Se at the Te position (5-fold site) in a sheet of InSbTe₂ (1 of 16 replaced) was studied in HSE06, where its E_vac − E_F equals 4.00 eV. Within AM05, the (112̄0) BaSrMgPd surface [R3m, no. 160] (thickness t = 6.9 Å) is found to have a surface energy of 0.64 J/m^2. mercury sulfide [C2, no. 5] was studied in PBEsol, where its volume equals 23.3 Å3/atom. As measured, HgS (F-43m) has a volume of 25.05 Å³/atom (diffraction). Within r²SCAN, the (001) VNbO₄ surface [C2/m, no. 12] (thickness t = 18.7 Å) is found to have a magnetic moment of 0.33 μB per atom. Lu at the Ta position in wolframite-type gallium tantalate (1 of 8 replaced) was studied in PBEsol, where its maximum spin magnetic moment on a single atom equals 0.241 μ_B. the (001) BaMgO₂ surface [Pnma, no. 62] (thickness t = 12.0 Å) was studied in PBEsol, where its mean nearest-neighbor separation equals 2.116 angstrom, its vertical distance between the film's topmost and bottommost nuclei equals 10.03 angstrom and its separation of the closest pair of atoms equals 1.910 angstrom. Within HSE12s, Nb₂Mo₂WAl [Cm, no. 8] is found to have a volume of 16.2 Å3/atom. A (110) film of Pd8In (about 12 Å thick ({100} on the underlying cubic axes), with Pt for the outermost Pd) was studied in optB88-vdW (remark: doubtful), where its mean density of states in a window of roughly ±0.2 eV centred on E_F equals 1.301 states/eV per atom. Within PBEsol, the (001) surface of Zr2Ti2N3 [C2/m] (5.1 Å film) is found to have an E_vac − E_F of 3.74 eV. Within r²SCAN, the (110) surface of TaMnFeSn [F-43m] (12.9 Å film) is found to have an E_vac − E_F of 4.54 eV. magnesium telluride [P4₂/mnm, no. 136] was studied in PET-MAD-S 1.6+D3(BJ) (machine-learned potential), where its volume equals 34.6 Å3/atom. Experimentally, MgTe (P63mc) has a volume of 32.42 Å³/atom (diffraction). Pt at the Mn position in manganese aluminum [Pm3̄m, no. 221] (6.25% Pt doping) was studied in PBEsol+DMFT, where its largest lasting magnetic moment of any d shell in the paramagnetic regime equals 2.748 μ_B and its max. d-shell μ_inst equals 3.078 μ_B. Pt4Ni3Pd3Cu2 [I4/mmm] was studied in HISS, where its computed electronic band gap equals 0.00 eV. Within PBEsol, In substituting for Rh in Sr3RhN3 [P63/m] (1 in 4) is found to have a substitution energy of 0.65 eV. TiWCu [P4/nmm, no. 129] was studied in r²SCAN, where its volume equals 14.6 Å3/atom. In₂GaAs₂Sb [I4̄m2, no. 119] was studied in MACE-MPA-0 (machine-learned potential), where its B_0 equals 49 GPa. Within r2SCAN+SOC, the (010) surface of TlCuTiTe3 [P21/m] (3.9 Å film) is found to have an electron affinity (EA) of 4.42 eV. Sn at the Mg position in MgZn₃Ga₂ [Immm, no. 71] (1 of 6 replaced) was studied in r²SCAN, where its unit cell dimension a equals 4.095 angstrom, its unit-cell edge length b equals 7.977 angstrom, its c lattice constant equals 12.60 angstrom, its avg. dopant–NN distance (15 neighbors) equals 3.109 angstrom and its per-atom volume change ΔV/V_0 equals 1.888 %. VMnFeGa [F4̄3m, no. 216] was studied in PBEsol, where its formation energy from the elements equals -0.30 eV/atom. Within AM05, Lu substituting for Ca in CaZnO2 [Pnma] (1 in 8) (remark: doubtful: it includes the strain energy of another functional's geometry) is found to have a substitution energy of 0.02 eV. Within r²SCAN, SnGe₂SeTe₂ [Cm, no. 8] (remark: doubtful: it includes the strain energy of another functional's geometry) is found to have a formation energy from the elements of -0.13 eV/atom. Ba6PdAg5 [C2/m] was studied in r2SCAN+D3(BJ)-ATM, where its mean density of states in a window of roughly ±0.4 eV centred on E_F equals 0.756 states/eV per atom. Ti9Al4Ga2 [Cm] was studied in PET-OMat-S (machine-learned potential), where its volume equals 16.4 Å3/atom. Within LDA, the (100) Sc₂MoSi₂ surface [P4/mbm, no. 127] (thickness t = 6.7 Å) (remark: doubtful: it includes the strain energy of another functional's geometry) is found to have a surface energy of 2.51 J/m^2. Pd3Ag2Al [C2/m] was studied in mBEEF, where its mean density of states in a window of roughly ±0.4 eV centred on E_F equals 0.255 states/eV per atom. Bi₂Ge₂O₇ [C2/m, no. 12] was studied in r²SCAN, where its formation energy from the elements equals -1.62 eV/atom. Within r²SCAN, the (100) YPt₅Al₂ surface [I4/mmm, no. 139] (thickness t = 8.1 Å) is found to have a surface energy of 1.82 J/m^2. Within PBEsol+DMFT, HfTiGe₂Se₈ [I4̄, no. 82] is found to have a largest lasting magnetic moment of any d shell in the paramagnetic regime of 0.006 μ_B, a max. d-shell μ_inst of 1.517 μ_B and a quasiparticle mass enhancement of 1.022. Fe₂Ge [P6̄2m, no. 189] was studied in PBEsol, where its magnetic moment equals 1.35 μB per atom. the (101̄0) Ta₂Co₃Sn surface [P6₃/mmc, no. 194] (thickness t = 4.3 Å) was studied in r2SCAN+rVV10, where its surface energy equals 3.26 J/m^2. Within r²SCAN, B at the C position (next to 1 Si, 2 Ti and 1 W) in WTi₂SiC₄ [Pm, no. 6] (1 of 16 replaced) is found to have a substitution energy of 1.24 eV. Within HSEsol+SOC, the (010) surface of NbCuSn [Pnma] (3.9 Å film) is found to have a mean density of states in a window of roughly ±0.2 eV centred on E_F of 0.442 states/eV per atom.